When orthorhombic CuNi3ScThLa2 (Pmm2) is calculated with DFT (r2SCAN), the mean surface energy of the equilibrium morphology is 0.87 J/m^2, the dominant facet family's share of the equilibrium crystal shape (ECS) area is 43 %, the Wulff shape flatness is 1.76, the equilibrium crystal shape (ECS) elongation is 1.06, the particle sphericity from the Wulff construction is 0.86 and the E_f of a 5 nm nanoparticle is -0.137 eV per atom.
When tetragonal Nb2NiO6 (P4_2/mnm) is calculated with hybrid DFT (HSE06), the volume is 11.2 Å³ per atom. Experiment gives Nb2NiO6 (Pbcn) a volume of 11.16 Å³/atom (diffraction).
When the (10-14) surface of BaScS2 (R-3m) is calculated with DFT (r2SCAN), the surface formation energy is 0.46 J/m^2.
When pyrochlore Sn2Lu2O7 is calculated with r2SCAN+U, the E_form is -2.89 eV per atom.